DFT results

r2SCAN run on ordered Cs0.75Na0.25Ge [Cmcm] finished: volume = 36.1 Å³ per atom
r2SCAN run on LiLa2Sn4 [Amm2] finished: volume = 27.4 Å³ per atom
r²SCAN+rVV10 run on BiTlCs2Br6 [P21/c] finished: volume = 39.7 Å³ per atom
r2SCAN run on Bi2PrLi3 [P-3m1] finished: volume = 24.0 Å³ per atom; vs experiment: volume 23.38 Å³/atom (200 K, diffraction)
r2SCAN run on Ga3Si5P2 [R-3m] finished: volume = 20.5 Å³ per atom
r²SCAN+D4 run on AlSbI5 [P-1] finished: volume = 41.8 Å³ per atom
r²SCAN+rVV10 run on PaNaKr2Cl6 [P312] finished: volume = 35.8 Å³ per atom
rev-vdW-DF2 run on BiPb2O2 [P21/c] finished: volume = 25.1 Å³ per atom
vdW-DF-cx run on SnPbS2 [Pmc21] finished: volume = 24.6 Å³ per atom
r2SCAN run on ZrHfN [Cmmm] finished: volume = 15.8 Å³ per atom
r2SCAN run on Cu2SrBaSi2 [P-3m1] finished: volume = 23.8 Å³ per atom
vdW-DF3-opt2 run on HgAsO3 [P-31m] finished: volume = 16.0 Å³ per atom
r²SCAN+rVV10 run on BaGeO3 [P-1] finished: volume = 16.9 Å³ per atom
rev-vdW-DF2 run on CuSr2O3 [Immm] finished: volume = 14.5 Å³ per atom; vs experiment: volume 14.54 Å³/atom (diffraction)
PBE0 run on CaOHF [P21/m] finished: volume = 11.5 Å³ per atom
r2SCAN run on SnRh2Th3Sb2 [P3m1] finished: volume = 27.4 Å³ per atom
r²SCAN+rVV10 run on GaAgTeSe [Pna21] finished: volume = 27.2 Å³ per atom
r²SCAN+rVV10 run on RbNa2Bi [P63/mmc] finished: volume = 38.2 Å³ per atom
HSE06 run on ZnGeAsP [P2] finished: volume = 21.4 Å³ per atom
r2SCAN run on Rh4OsEu2B4 [Fmmm] finished: volume = 13.9 Å³ per atom
r²SCAN+rVV10 run on hexagonal antiperovskite Ba3NaN finished: volume = 42.7 Å³ per atom
r2SCAN run on CdPd5P [P4/mmm] finished: volume = 15.5 Å³ per atom
r2SCAN run on CuCaLi7 [P4mm] finished: volume = 21.3 Å³ per atom
HSE06 run on ThZnAs2 [P3m1] finished: volume = 26.1 Å³ per atom